{"formula": "SnGeSeTe", "sg": "Pmc21", "case": "sheet, 3 layers", "xc": "rev-vdW-DF2", "remark": "doubtful", "CBM depth below vacuum [eV]": 3.75}
{"formula": "(11-20)-oriented Al4GaSb5 surface", "sg": "R3m", "case": "t_film = 6.6 Å", "xc": "DFT (PBE)", "CBM depth below vacuum [eV]": 4.77}
{"formula": "(001)-oriented TiGeO4 surface", "sg": "P-421m", "case": "t_film = 5.9 Å", "xc": "DFT (r2SCAN)", "CBM depth below vacuum [eV]": 4.97}
{"formula": "(10-10)-oriented GaInCu2O4 surface", "sg": "P-3m1", "case": "t_film = 10.9 Å", "xc": "revPBE+D3(BJ)", "CBM depth below vacuum [eV]": 4.41}
{"formula": "tiemannite (HgSe)", "case": "(110) slab, t_film = 10.9 Å", "xc": "DFT (r2SCAN)", "CBM depth below vacuum [eV]": 4.95}
{"formula": "(11-20)-oriented PbSn2SeTe2 surface", "sg": "P3m1", "case": "t_film = 8.8 Å", "xc": "rSCAN", "CBM depth below vacuum [eV]": 3.92}
{"formula": "(110)-oriented AlSb surface", "sg": "F-43m", "case": "t_film = 17.4 Å", "expt.": "electron affinity 3.6 eV ((110) face, photoelectric threshold minus the band gap)", "xc": "DFT (PBE)", "CBM depth below vacuum [eV]": 3.99}
{"formula": "(11-20)-oriented AlGaAsSb surface", "sg": "R3m", "case": "t_film = 6.2 Å", "xc": "DFT-LDA", "CBM depth below vacuum [eV]": 5.01}
{"formula": "BN", "sg": "F-43m", "case": "(110) surface, 3.8 Å film", "expt.": "BN (cubic, F-43m): electron affinity -0.3 eV", "xc": "RPBE", "CBM depth below vacuum [eV]": 5.57}
{"formula": "(11-20)-oriented HgCdSSe surface", "sg": "R3m", "case": "t_film = 4.2 Å", "xc": "DFT (r2SCAN)", "CBM depth below vacuum [eV]": 4.02}
{"formula": "(10-10)-oriented Pb3S2Se surface", "sg": "P-3m1", "case": "t_film = 3.7 Å", "xc": "HSE03", "CBM depth below vacuum [eV]": 3.42}
{"formula": "(11-20)-oriented Cd2MgSeTe2 surface", "sg": "P3m1", "case": "t_film = 8.9 Å", "xc": "DFT (PBEsol)", "CBM depth below vacuum [eV]": 3.81}
{"formula": "FeAsS", "sg": "P21/c", "case": "(010) surface, 14.0 Å film", "xc": "DFT (r2SCAN)", "remark": "doubtful", "CBM depth below vacuum [eV]": 4.68}
{"formula": "SiGe", "sg": "Ama2", "case": "(010) surface, 11.1 Å film, hydrogen-capped", "xc": "DFT (r2SCAN)", "CBM depth below vacuum [eV]": 3.58}
{"formula": "Mo2ZrO8", "sg": "P-3m1", "case": "freestanding sheet, number of layers: 1", "xc": "DFT-LDA", "CBM depth below vacuum [eV]": 5.87}
{"formula": "(111)-oriented vacancy-ordered double perovskite Cs2TeI6 surface", "case": "t_film = 13.4 Å", "xc": "DFT (PBEsol)", "CBM depth below vacuum [eV]": 4.32}
{"formula": "BaHCl", "case": "slab cut parallel to the (100) plane, ca. 9 Å thick, outermost barium exchanged for lead", "xc": "HSE06@PBE", "CBM depth below vacuum [eV]": 2.52}
{"formula": "(110)-oriented zinc-blende InP surface", "sg": "F-43m", "case": "t_film = 8.3 Å", "expt.": "electron affinity 4.38 eV (single crystal, (110) face, photoelectric threshold minus gap)", "xc": "DFT (PBEsol)", "CBM depth below vacuum [eV]": 3.98}
{"formula": "HfZrS4", "sg": "P21/m", "case": "(010) surface, 5.6 Å film", "xc": "hybrid DFT (HSE06)", "CBM depth below vacuum [eV]": 3.97}
{"formula": "BiSbSe2Te", "case": "freestanding sheet", "xc": "PBE+D3", "CBM depth below vacuum [eV]": 4.63}
{"formula": "(11-20)-oriented GaLuO3 surface", "sg": "R3c", "case": "t_film = 10.8 Å", "xc": "DFT (r2SCAN)", "CBM depth below vacuum [eV]": 3.49}
{"formula": "AlB3N2P2", "sg": "Cm", "case": "(010) surface, 7.6 Å film", "xc": "DFT (PBEsol)", "CBM depth below vacuum [eV]": 4.14}
{"formula": "(11-20)-oriented GaInNAs surface", "sg": "P3m1", "case": "t_film = 7.6 Å", "xc": "DFT (PBE)", "CBM depth below vacuum [eV]": 4.56}
{"formula": "(10-10)-oriented wurtzite AlN surface", "sg": "P63mc", "case": "t_film = 10.9 Å", "expt.": "AlN (P63mc): electron affinity 1.9 eV", "xc": "HSE06@PBE", "CBM depth below vacuum [eV]": 2.69}